Calculated properties

Crystal; Symmetry; System; Theory; Remark; Result; experiment
CrMoO6; Pm; -; r2SCAN; doubtful; hole effective mass (harmonic mean over directions) 1.734 m₀; -
Fe6Zn2CSe; P4/mmm; -; MACE-MPA-0 (machine-learned potential); -; mean atomic volume 13.5 A^3/atom; -
Ta3Zr2NbN3; Cm; +0.5% (001) biaxial strain; PBEsol; -; "electronic DOS in a window of about ±0.2 eV centered on the Fermi energy 0.324 states/eV per atom; strain energy per atom 0.953 meV per atom; ⟨σ∥⟩ (tension positive) 2.216 GPa"; -
FeCoNi; I4mm; +2% (100) biaxial strain; r2SCAN; -; "electronic DOS in a window of about ±0.2 eV centered on the Fermi energy 0.729 states/eV per atom; mean Fermi velocity ⟨vF⟩ 3.636 10⁵ m/s; electron spin polarization in an energy window around EF -64.87 %; largest on-site spin moment 2.925 μ_B"; -
NiCuAl4; P4/mmm; -; PBEsol; -; electronic DOS in a window of about ±0.2 eV centered on the Fermi energy 0.345 states/eV per atom; -
rock-salt GaP; Fm-3m; -; GFN1-xTB (tight binding); -; mean atomic volume 18.7 A^3/atom; GaP (F-43m): volume = 20.24 Å³/atom (diffraction)
Ba5Cl2Br8; P4/n; -; PBEsol; -; "Voigt–Reuss–Hill shear modulus 11.30 GPa; Young's modulus (Voigt–Reuss–Hill average) 29.39 GPa; elastic constant C11 48.39 GPa; elastic constant C12 22.82 GPa; elastic constant C13 18.56 GPa"; -
zinc-blende SiGe; F-43m; -; HSE06; -; calculated minimum direct band gap 2.655 eV; -